Computed values

Q: What does LDA give for B1 lithium chloride?
A: The volume is 15.5 Å³/atom.
In the lab, it shows a volume of 17.00 Å³/atom (diffraction).

Task: estimate the LAK result for Ta₆CN₂ (space group P3̄1m).
Answer: density of states within about 0.4 eV of the Fermi level 0.295 states/eV per atom

Q: What does vdW-DF-cx give for the (110) surface of B2 CoAl (space group Pm-3m) (10.0 Å film)?
A: The density of states within about 0.2 eV of the Fermi level is 0.592 states/eV per atom.

Task: estimate the PBEsol result for caesium nickel chloride (space group P6₃/mmc).
Answer: volume 25.5 Å³/atom
Experiment gives it a volume of 25.93 Å³/atom (100 K, diffraction).

Q: What does HSE06@PBE give for the (11-20) surface of wurtzite CdTe (space group P63mc) (9.3 Å film)?
A: The electron affinity is 3.66 eV.
When CdTe (F-43m) is measured, the electron affinity is 4.28 eV (p-type).

Q: What does PBE give for chalcopyrite copper aluminium ditelluride(110) surface (4.3 Å thick layer)?
A: The ionization energy is 5.50 eV.

Q: What does LDA give for the (100) surface of NbAs (space group I41md) (6.9 Å film)?
A: The work function is 4.83 eV.

Q: What does LDA give for a (110) slab of W-Mo compound WMo₂ (≈9 Å thick, Mo → Ta substitution at the outermost Mo sites)?
A: The work function is 4.97 eV.